First-principles data

[DFT (PBE)] ordered GeS0.25Se0.75 [Pm], on the lattice of Sn4SSe3: calculated bandgap = 1.1 eV; vs measured: GeS0.25Se0.75 (alloy, Pnma): band gap 1.27 eV (nanostructure, diffuse reflectance)
[DFT (PBEsol)] O3-CoNaO2 [R-3m] (remark: doubtful): calculated bandgap = 0.8 eV
[HSE06@PBE] ordered Cd0.75Zn0.25Se [Cm], -2% biaxial strain in the (010) plane: calculated bandgap = 1.6 eV
[GW (G0W0 from LDA)] cubic perovskite HfCaO3, at 4 GPa: calculated bandgap = 5.4 eV
[HSE06@PBE] ordered Al0.75Ga0.25P [P-43m]: calculated bandgap = 2.3 eV
[HSE06@PBE] ordered Rb3Ga0.5Al0.5O3 [Cm], -2.4% biaxial strain in the (001) plane: calculated bandgap = 4.1 eV
[HSE03] Sr2RbAsBr2 [P-6m2]: calculated bandgap = 1.0 eV
[DFT (PBE)] cubic double perovskite NbYBa2O6, -0.75% biaxial strain in the (110) plane: calculated bandgap = 3.0 eV; vs measured: unstrained NbYBa2O6 (Fm-3m): band gap 3.8 eV (powder, diffuse reflectance)
[HSE06@PBE] Zr2Sn2S7Se [P3m1], at 0.5 GPa: calculated bandgap = 1.3 eV
[hybrid DFT (HSE06)] GeSi6 [R3m], +2% biaxial strain in the (0001) plane: calculated bandgap = 1.0 eV
[DFT (PBE)] AlPN2, sheet, +0.8% biaxial strain in its plane: calculated bandgap = 1.5 eV
[hybrid DFT (HSE06)] NaCl-type CaTe: calculated bandgap = 2.4 eV; vs measured: optical gap 4.1 eV
[DFT (PBEsol)] gamma-Si3N4 [Fd-3m]: calculated bandgap = 3.3 eV; vs measured: band gap 4.85 eV (powder, soft X-ray emission and absorption)
[GFN1-xTB (tight binding)] MoSeS [P-3m1], +3.6% biaxial strain in the (0001) plane (remark: doubtful: it relaxed to a cell whose proportions differ from the given one's by over 8%): calculated bandgap = 0.6 eV; vs measured: MoSeS (P3m1): optical gap 1.68 eV (film, 1 layer, photoluminescence)
[PBEsol+D3(BJ)] CsSrCl3 [Cmcm], +0.75% biaxial strain in the (100) plane (remark: doubtful: it relaxed to a cell whose proportions differ from the given one's by over 8%): calculated bandgap = 5.3 eV
[PBE0@PBE] Ge2SiN4 [P21/m], +3% uniaxial strain along [001]: calculated bandgap = 4.7 eV